Simulation summary

cubic strontium stannate by DFT (PBEsol) => theoretical bandgap energy 1.3 eV; vs experiment: SrSnO3 (Pnma): band gap 4.1 eV
ordered CaHf0.5Zr0.5O3 (Fm-3m) by DFT (PBEsol) => theoretical smallest direct gap 3.437 eV
Fe9Co5Ni2 (P4/mmm), uniaxial strain ∥ [100]: -3.6%, transverse dimensions constant by PET-OMat-S (machine-learned potential) => strain-induced change in total energy 9.478 meV/atom, stress along the uniaxial loading direction (positive for tension) -7.027 GPa
Ge2BiSbTe5 (Cm) by HSE06 hybrid DFT => theoretical smallest direct gap 0.384 eV
ordered GaTe0.25Se0.75 (P2/m), +1.5% isotropic strain within the (001) plane by r²SCAN+D3(BJ) => theoretical smallest direct gap 0.834 eV
ordered Mg0.5Zn0.5O (P1), Cm configuration, 58% heteroatomic pairs by rigid-ion Morse (force field) => relative energy E_rel (reference: Pmn21 ordering) 0.472 meV/atom
InAlS3 (Cm), under uniaxial strain of -3% in the [010] direction by revPBE+D3(BJ) => theoretical bandgap energy 0.6 eV
PtSiCSn (P3m1) by DFT (PBE) => cell volume per atom 17 A^3/atom